Simulation summary

Crystal  Symmetry  Case  experiment  Theory  Remark  Result
ordered Mg0.5Cd0.5Te  P3m1, no. 156  -  -  DFT-PBEsol  doubtful  low-frequency dielectric constant 9.4
Zn3SSe2(1 0 0) surface  Cmc2_1, no. 36  11.7 Å thick film  -  DFT-r2SCAN  -  ⟨dNN⟩ 2.356 Å; film thickness measured between the outermost atomic centers 10.15 Å; minimum interatomic distance 2.306 Å
CoNiSi4  R-3m  Au substituting for Ni, 1 in 4  -  optB88-vdW  -  electronic density of states near the Fermi level (within about 0.4 eV) 0.191 states/eV per atom
alpha-GeSe  -  two-dimensional structure, thickness of 2 layers  GeSe (Pnma): electron affinity = 4.27 eV (ionisation energy less the band gap)  rev-vdW-DF2  -  EA 3.73 eV
AlB2(11-20) surface  P6/mmm, no. 191  9.0 Å thick film  -  DFT (LDA)  doubtful: it includes the strain energy of another functional's geometry  specific surface energy 2.49 J m⁻²
Mo4V(0 1 0) surface  Fmmm, no. 69  8.9 Å thick film  -  DFT-PBE  -  calculated bandgap energy 0.00 eV
MoSiC2  P-4m2  In substituting for Mo, 1 in 8  -  DFT-PBE  -  electronic density of states near the Fermi level (within about 0.4 eV) 0.582 states/eV per atom
Mo3RbTe3(0001) surface  P6_3/m, no. 176  4.6 Å thick film  -  DFT-PBEsol  -  ⟨dNN⟩ 2.773 Å; film thickness measured between the outermost atomic centers 2.434 Å; minimum interatomic distance 2.575 Å
A15 Mo3Si  Pm-3n, no. 223  Ge(Si) defect, sublattice concentration 1/8  -  DFT-r2SCAN  -  lattice parameter a 4.897 Å; avg. dopant–NN distance (12 neighbors) 2.755 Å; volume change per atom 0.380 %
trigonal Te  -  -  band gap = 0.33 eV (hexagonal)  SCAN  -  calculated Eg (direct) 0.214 eV
Mg3SeTe2  I-4m2, no. 119  Mn(Mg) defect (next to 2 Se and 2 Te), 6.67% Mn doping  -  DFT-r2SCAN  -  M_tot per cell 5.001 μB; maximum local spin moment 4.410 μB
Bi2Li9Sb  Immm, no. 71  -  -  PET-OMAD-S+D3(BJ) (machine-learned potential)  -  bulk elastic modulus 35 GPa